Simulation summary

Compound & Symmetry & System & experiment & Functional & Remark & Result \\
\hline
Hf$_{2}$ZrS$_{4}$TeSe & No. 8 & - & - & vdW-DF-C09 & - & harmonic average of the effective mass of holes over crystal directions 0.418 mₑ; ΔE$_{mix}$ vs. C2/m Hf$_{2}$ZrS$_{4}$Se$_{2}$ and C2/m Hf$_{2}$ZrS$_{4}$Te$_{2}$ 3.805 meV per atom \\
HfTiSe$_{2}$Te$_{2}$ & No. 10 & 2D sheet, number of layers: 2 & - & PBE+D3(BJ) & - & energy of cleavage 0.53 J m⁻² \\
β-Si$_{3}$N$_{4}$ & - & C replacing N (site 1 of 2), 1 out of 24 & - & PBE & - & net μ$_{spin}$ per cell 1 Bohr magnetons; maximum site-projected spin moment 0.816 Bohr magnetons \\
Mo2S3Te & Cm & sheet, 2 layers & - & rev-vdW-DF2 & - & CBM effective mass 0.59 mₑ \\
HfZrTiNi$_{3}$Sn$_{3}$ & No. 8 & - & - & PBEsol & doubtful: it includes the strain energy of another functional's geometry & ΔE$_{mix}$ vs. Imm2 HfZr$_{2}$Ni$_{3}$Sn$_{3}$ and Imm2 HfTi$_{2}$Ni$_{3}$Sn$_{3}$ 5.923 meV per atom \\
α-GeSe & - & - & band gap = 1.0 eV (single crystal, optical absorption) & HSE06@PBE & - & theoretical bandgap energy 1.09 eV \\
BaPtSi3 & I4mm & (100) surface, 8.8 Å film & - & r2SCAN & doubtful & density of states within about 0.2 eV of the Fermi energy 0.362 states/eV per atom \\
CdInAlO$_{4}$ & No. 160 & (11$\bar{2}$0) slab, thickness t = 5.0 Å & - & PBEsol & - & ionization potential 5.68 eV \\
Cs$_{4}$H$_{4}$SeS$_{3}$O$_{16}$ & No. 1 & - & - & PBEsol & - & average distance from Se to its 4 nearest neighbors 1.673 Å \\
Ga$_{3}$PAsSb & No. 44 & - & - & LDA & - & lowest zone-centre optic mode frequency (negative when imaginary) 58.75 1/cm \\
SiC & No. 8 & (0 1 0) slab, thickness t = 8.4 Å & - & PBE & - & density of states within about 0.2 eV of the Fermi energy 0.231 states/eV per atom \\
HgZnS2 & P3m1 & - & - & HSE06@PBE & - & theoretical maximum gap around the Fermi energy 1.504 eV; theoretical energy separation between the highest filled and lowest empty states 1.504 eV \\
beta-Ga$_{2}$O$_{3}$ & No. 12 & - & volume = 10.44 Å³/atom (273 K, diffraction) & PET-OMat-S (machine-learned potential) & - & cell volume per atom 11.0 Å^3/atom \\
ZrSeS$_{2}$ & No. 6 & 2D sheet, number of layers: 2 & - & r2SCAN+D3(BJ) & doubtful & ionization potential 5.98 eV \\
B1 PbSe & - & (0 0 1) slab, thickness t = 18.3 Å & - & HSE06@PBE & - & ionization potential 4.62 eV \\
RuNbO$_{4}$ & No. 22 & - & - & HSE03 & - & maximum site-projected spin moment 0.632 Bohr magnetons \\
IrTe$_{2}$ & No. 12 & (0 1 0) slab, thickness t = 8.0 Å & IrTe2 (P-3m1): work function = 5.3 eV (single crystal, (001) face, 298 K, photoemission secondary-electron edge) & r2SCAN & - & vacuum work function 4.90 eV \\
Mg$_{2}$SnSiN$_{4}$ & No. 82 & - & - & HSE06@PBE & - & theoretical bandgap energy 3.38 eV \\
ordered Si$_{0.5}$Ge$_{0.5}$O$_{2}$ & No. 65 & - & - & r2SCAN & - & cell volume per atom 8.5 Å^3/atom \\
FeSi-type OsSi & No. 198 & (0 0 1) slab, thickness t = 4.8 Å & - & PBEsol & - & vacuum work function 5.06 eV \\
gamma-CuI & - & (1 1 0) slab, thickness t = 6.3 Å & CuI (F-43m): electron affinity = 3 eV & HSE03 & - & electron affinity 3.80 eV \\
Mg$_{2}$TiSnO$_{6}$ & No. 146 & - & - & HSE06 & - & theoretical bandgap energy 4.80 eV \\
hexagonal HgO & - & neutral interstitial Hg, supercell size: 24 atoms, chemical potential limit: O-rich & - & MACE-MPA-0 (machine-learned potential) & doubtful: it includes the strain energy of another functional's geometry & defect formation energy 4.20 eV \\
HfSi3O8 & C2/m & N substituting for O (site 2 of 3), 12.5% N & - & SCAN & - & net μ$_{spin}$ per cell 1 Bohr magnetons; maximum site-projected spin moment 0.305 Bohr magnetons \\
TaNb$_{2}$Ru$_{9}$ & No. 164 & - & - & MACE-MPA-0 (machine-learned potential) & - & E$_{f}$ -0.14 eV per atom \\
ordered Sc$_{0.5}$Al$_{0.5}$N & No. 123 & neutral N vacancy (next to 4 Al and 2 Sc), 32-atom cell, chemical potentials of the pure elements & - & LDA & doubtful: it includes the strain energy of another functional's geometry & defect formation energy 3.81 eV \\
B1 LiBr & - & - & a = 5.49 Å (298 K), density = 3.47 g/cm³ (rock salt, 295 K, X-ray density) & PBEsol & - & cell length a 5.411 Å; density 3.641 g/cc; average nearest-neighbour interatomic distance 2.705 Å; smallest interatomic separation 2.705 Å \\
NaLi$_{2}$PS$_{4}$ & No. 82 & As replacing S, 1 out of 16 & - & LDA & - & net μ$_{spin}$ per cell 1 Bohr magnetons; maximum site-projected spin moment 0.322 Bohr magnetons \\
Pb$_{2}$SnGeCl$_{8}$ & No. 10 & - & - & PBE & - & E$_{f}$ -1.01 eV per atom \\
TiSnO$_{4}$ & No. 31 & (1 0 0) slab, thickness t = 9.2 Å & - & PBEsol & - & electron affinity 4.90 eV \\
Ti2AgIn & P4mm & (110) surface, 4.6 Å film & - & LDA & - & vacuum work function 4.56 eV \\
ordered W$_{0.5}$Mo$_{0.5}$O$_{3}$ & No. 31 & 2D sheet, number of layers: 3 & - & rVV10 & - & energy of cleavage 0.45 J m⁻² \\